Computed values

* zinc-blende AlAs (space group F-43m), -0.75% uniaxial strain along [111]: RPBE calculated bandgap 1.53 eV; vs experiment: unstrained AlAs (F-43m): band gap = 2.16 eV (approximate)
* zinc-blende CSn (space group No. 216): r²SCAN+rVV10 polycrystalline shear modulus in the Voigt-Reuss-Hill approximation 93.10 GPa, polycrystalline Young's modulus (Hill) 228.6 GPa, c11 219.1 GPa, c12 100.2 GPa, c44 125.8 GPa
* Au7Ag (space group Pmmm): DFT-PBE electronic DOS g(E_F) 0.283 states/eV per atom
* TiSnS4 (space group I-4): HSE03 calculated bandgap 1.64 eV
* Se₄SnV (space group No. 7): DFT-PBEsol mean distance between the tin site and the 7 closest atoms 3.022 Å
* Al₄SSeTe₂ (space group No. 156), at 2 GPa: r²SCAN+D4 frequency of the lowest Γ-point optical mode (negative values denote imaginary frequencies) 28.94 cm⁻¹
* O₆RuSr₂Ti (space group No. 87): WC mean density of states in a window of roughly ±0.4 eV centred on E_F 0.500 states/eV per atom, largest atomic spin magnetic moment 0.005 μB
* FLi₂ (space group No. 164), on the lattice of Ag2F: DFT-PBEsol mean density of states in a window of roughly ±0.2 eV centred on E_F 0.147 states/eV per atom
* CdMgO₃Zn (space group No. 156), +4.5% uniaxial strain along [0001]: PBE+D3 strain energy 13.29 meV atom⁻¹, uniaxial stress (+ tensile, − compressive) 7.413 GPa
* cubic SrSnO3 (space group Pm-3m): SevenNet-0 (machine-learned potential) formation energy -2.22 eV per atom
* Ti (space group No. 225), at 2 GPa: PET-MAD-S 1.6 (machine-learned potential) atomic volume 17.3 A^3/atom; vs experiment: Ti (P63/mmc) at ambient pressure: volume = 17.66 Å³/atom (diffraction)
* CaCuZrO4 (space group I4mm): SevenNet-l3i5 (machine-learned potential) frequency of the lowest Γ-point optical mode (negative values denote imaginary frequencies) -53.78 cm⁻¹
* olivine-type Al₂MgS₄, +2.25% biaxial strain in the (010) plane, other dimensions held: DFT-PBEsol calculated minimum direct band gap 2.885 eV; vs experiment: unstrained Al2MgS4 (Pnma): band gap = 4.14 eV (single crystal, 300 K, optical energy gap)
* tetragonal HfO₂, +3% uniaxial strain along [001]: GW (G0W0@PBE) calculated minimum direct band gap 6.430 eV; vs experiment: unstrained HfO2 (monoclinic, P21/c): smallest direct gap = 5.61 eV (powder, 300 K, diffuse reflectance)
* BrI₂PbRb (space group No. 47): DFT (r2SCAN) direction-averaged hole mass m_h (harmonic mean) 0.441 m0
* InCrCN (space group P4/mmm), on the lattice of InTiCN: DFT-PBE net magnetization 0.60 μB/atom
* Ge₄S₂SeTe (space group No. 6), +1% uniaxial strain along [100]: HSE06@PBE calculated minimum direct band gap 1.265 eV
* Rb (space group No. 229): optB88-vdW bulk modulus 5 GPa; vs experiment: bulk modulus = 2.5 GPa (bcc)
* rock-salt LaS (space group No. 225), at 1.5 GPa: DFT-PBEsol atomic volume 24.0 A^3/atom; vs experiment: LaS (Fm-3m) at ambient pressure: volume = 24.24 Å³/atom (diffraction)
* Mo₃Te₈W (space group No. 187), -3% uniaxial strain along [11-20], other dimensions held: DFT (LDA) strain energy 10.77 meV atom⁻¹, uniaxial stress (+ tensile, − compressive) -4.965 GPa
* CdSe₂Zn (space group No. 115): DFT-PBEsol unit-cell edge length a 4.119 Å, c-axis lattice parameter 5.905 Å, ρ 5.565 g/cm³, mean distance to the closest neighbouring atom 2.497 Å, minimum pair distance r_min around Cd sites 2.615 Å
* Al₂O₆PbSn (space group No. 25): DFT-PBEsol calculated bandgap 0.00 eV
* BiGaSn₂Y₂ (space group No. 38): PET-OMAD-S (machine-learned potential) atomic volume 25.4 A^3/atom
* Ga₈S₃Se₅ (space group No. 156): PET-OMat-S+D3(BJ) (machine-learned potential) atomic volume 23.4 A^3/atom